DFT (PBEsol) gives Ge2SnN4 (space group R3m) an atomic volume of 11.1 Å^3/atom. DFT (LDA) predicts that a (100)-oriented surface of Co2NiSi6 (space group I4/mmm) (slab thickness = 7.5 Å) (remark: doubtful: the cell's symmetry or starting geometry may have kept it from a lower structure) has a work function of 5.20 eV. LAK predicts that Ga substituting for Ta (site 2 of 2) in TaC (space group P63mc) (1 in 16) has an average DOS within approximately ±0.4 eV of the Fermi level of 0.366 states/eV per atom. DFT (r2SCAN) gives a (0001)-oriented surface of Co3Ga (space group P6_3/mmc) (slab thickness = 6.1 Å) a magnetic moment per atom of 1.25 μ_B/atom. DFT (PBEsol) predicts that a neutral vacant Al site (Va_Al) (next to 10 Al and 2 Co) in CoAl5 (space group P2/m) (36-atom simulation cell) has an average outward displacement of the defect's nearest neighbors of -0.140 Å and a max. displacement of host atoms of 1.992 Å. DFT (PBE) gives a neutral Mn-on-Ni antisite in Mn2NiO3 (space group P-3m1) (48-atom cell) a net spin magnetic moment per cell of 3 Bohr magnetons and a largest single-site spin moment (m_max) of 4.009 Bohr magnetons. DFT (PBE) predicts that a (10-10)-oriented surface of MgSiN2 (space group R-3m) (slab thickness = 6.5 Å) (remark: doubtful: it includes the strain energy of another functional's geometry) has an E_surf of 3.09 J m-2. LAK predicts that a neutral vacant As site (Va_As) (site 1 of 6) in Al12As9SbP2 (space group Pm) (24-atom simulation cell) has a largest single-site spin moment (m_max) of 0.104 Bohr magnetons. PBE+D3(BJ) predicts that an atomically thin sheet of 6R-TaS2 (space group R3m) (1-layer-thick film) has an average distance from each atom to its closest neighbor of 2.472 Å, a thickness d from the bottommost to the topmost atom of 3.135 Å and a cell parameter a of 3.312 Å. vdW-DF-cx predicts that a neutral As-on-Sn antisite (next to 6 As) in Sn4As3P (space group Pm-3m) (32-atom cell, from the pure elements) (remark: doubtful: it includes the strain energy of another functional's geometry) has an E_f of 0.58 eV. DFT (PBE) predicts that AgCuAl2 (space group R3m) (remark: without LO-TO splitting) has a highest optical phonon frequency at Γ of 324 1/cm. DFT (PBEsol) gives a (001)-oriented surface of ordered Hf0.5Zr0.5O2 (space group P2_1/m) (slab thickness = 21.4 Å) (remark: doubtful: the cells may differ in a second way, such as a distortion that only some of them made, so their differences needn't come from the stated change) an EA of 2.12 eV. DFT (PBE) predicts that SnSi5 (space group Imm2) (remark: doubtful) has an electron effective mass m* of 0.27 m0. SevenNet-l3i5+D3(BJ) (machine-learned potential) gives a (10-10)-oriented surface of ZnTe (space group P6_3mc) (slab thickness = 12.4 Å) an E_surf of 0.65 J m-2. As measured, ZnTe (F-43m) has a surface energy of 0.56 J/m² ((110) face, fracture energy, fracture experiments). DFT (r2SCAN) predicts that NaHg2 (space group P6/mmm) has an average DOS within approximately ±0.2 eV of the Fermi level of 0.337 states/eV per atom and a mean Fermi velocity ⟨v_F⟩ of 9.452 10⁵ m/s. DFT (r2SCAN) predicts that a neutral vacant Nb site (Va_Nb) in TiNbGe4 (space group F222) (36-atom cell, μ_i = μ_i(pure element)) has an E_f of 2.72 eV. TPSS gives a (11-20)-oriented surface of ordered Mg0.75Zn0.25O (space group P3m1) (slab thickness = 8.0 Å) an ionisation energy of 5.23 eV. PBE+D3 predicts that a (010)-oriented surface of MgCd2Te3 (space group Imm2) (slab thickness = 13.7 Å) has an EA of 3.84 eV. DFT (PBEsol) gives LaMnSi2 (space group Cmcm) (-1% biaxial strain in the (010) plane) an average DOS within approximately ±0.4 eV of the Fermi level of 0.505 states/eV per atom, a spin polarisation of the electronic states near the Fermi level of -19.78 % and a largest single-site spin moment (m_max) of 1.782 Bohr magnetons. Experiment gives LaMnSi2 (Cmcm) an ordered moment of 2.07 μB (for Mn, give or take 0.19, at 2 K, by neutron diffraction, on a powder). DFT (r2SCAN) predicts that InSe (space group Pnnm) has a calculated E_g^dir of 1.506 eV. As measured, InSe (layered) has a smallest direct gap of 1.42 eV (optical). DFT (LDA) gives a (001)-oriented film of TiAl2 (roughly 12 Å in thickness, outermost Al sites occupied by Ge) an average DOS within approximately ±0.2 eV of the Fermi level of 0.525 states/eV per atom. DFT (LDA) gives Cu3Au-type PtNi3 a magnetic moment per atom of 0.55 μ_B/atom. Experiment gives it a saturation moment per atom of 0.415 μB (Cu3Au type, 0 K, ordered state). DFT (PBEsol) gives a (110)-oriented film of ZnO (roughly 9 Å in thickness, outermost Zn sites occupied by Ni) an average distance from each atom to its closest neighbor of 2.014 Å, a thickness d from the bottommost to the topmost atom of 7.392 Å and a distance from a substituent to the closest unsubstituted atom of the slab of 1.977 Å. DFT (r2SCAN) gives ordered HfMo0.5W0.5O5 (space group Cm) (remark: doubtful: the average over energy may be far from the value at the Fermi level itself, and can even change the other way) an average DOS within approximately ±0.4 eV of the Fermi level of 0.008 states/eV per atom. PBE+D3(BJ) gives a sheet of InGaSeTe (space group R3m) (2 layers) (remark: doubtful) an EA of 3.78 eV. MACE-MPA-0+D3(BJ) (machine-learned potential) predicts that As substituting for N (As_N) (site 3 of 6) in InGa4YN6 (space group P3m1) (on 1 of 18 sublattice sites) has a substitution energy E_sub of 1.19 eV. DFT (PBEsol) predicts that LuNi2B2C (space group I4/mmm) has a cell parameter a of 3.426 Å, a cell parameter along the c axis of 10.50 Å, a density ρ of 8.782 g/cc, an average distance from each atom to its closest neighbor of 1.833 Å and a smallest interatomic separation of 1.489 Å. Measurements on it find a = 3.463 Å (298 K). PBE+D4 predicts that CdMgZn3O5 (space group Cm) (remark: doubtful: it includes the strain energy of another functional's geometry) has an alloy formation enthalpy from the Cm parent compounds CdZn4O5 and CdMg4O5 of -14.11 meV/atom. vdW-DF-cx gives a sheet of Mo2S3Te (space group P21/m) (1 layer) a calculated VBM–CBM gap of 1.49 eV. HSE06@PBE predicts that a (010)-oriented film of Cd2SnO4 (approximately 10 Å thick) has an ionisation energy of 7.13 eV. DFT (PBE) gives V4Co3Ni5Sn4 (space group P-43m) an average DOS within approximately ±0.4 eV of the Fermi level of 1.409 states/eV per atom, a spin polarisation of the electronic states near the Fermi level of 2.46 % and a largest single-site spin moment (m_max) of 0.064 Bohr magnetons. DFT (r2SCAN) predicts that a (100)-oriented surface of B27 TiSi (slab thickness = 16.3 Å) has a work function of 2.87 eV.